DFT results

Within r²SCAN, Ni$_3$Pt$_2$Ge$_2$Si$_3$ [P3m1] is found to have a unit-cell parameter a of 3.690 Å, a c lattice constant of 12.89 Å, a theoretical density of 8.698 g/cm^3, a mean distance to the closest neighbouring atom of 2.393 Å, a shortest bond length from Si to its first coordination sphere of 2.322 Å and a distance from silicon to the furthest atom in its first coordination sphere of 2.605 Å.
Within PBE+D3(BJ), As$_2$Se$_3$ [C2/m] is found to have a unit-cell parameter a of 13.25 Å, a unit cell dimension b of 3.746 Å, a c lattice constant of 9.281 Å, a theoretical density of 5.607 g/cm^3, a mean distance to the closest neighbouring atom of 2.532 Å and a ∠(a, c) of the conventional cell of 95.96 °. As measured, it has a = 13.37, b = 3.73, c = 9.31 Å (powder, diffraction, on the paper's own axes). As measured, As2Se3 (amorphous) has a density of 4.58 g/cm³ (298 K).
In$_3$NAsSb [P3m1] ((0001) biaxial strain, ε = +0.8%) was studied in GGA-PBEsol, where its unit-cell parameter a equals 4.138 Å, its c lattice constant equals 20.75 Å, its theoretical density equals 5.989 g/cm^3, its mean distance to the closest neighbouring atom equals 2.450 Å, its shortest bond length from Sb to its first coordination sphere equals 2.731 Å and its distance from antimony to the furthest atom in its first coordination sphere equals 2.892 Å.
monoclinic Li$_2$CO$_3$ ((001) biaxial strain, ε = +1.6%) was studied in GGA-PBEsol, where its unit-cell parameter a equals 8.488 Å, its unit cell dimension b equals 5.070 Å, its c lattice constant equals 6.092 Å, its theoretical density equals 2.099 g/cm^3, its mean distance to the closest neighbouring atom equals 1.500 Å and its shortest bond length from O to its first coordination sphere equals 1.284 Å. In the lab, Li2CO3 (C2/c) shows a = 8.361, b = 4.977, c = 6.196 Å (298 K, neutron powder diffraction, on the paper's own axes). In the lab, unstrained Li2CO3 (monoclinic, C2/c) shows a density of 2.11 g/cm³ (298 K).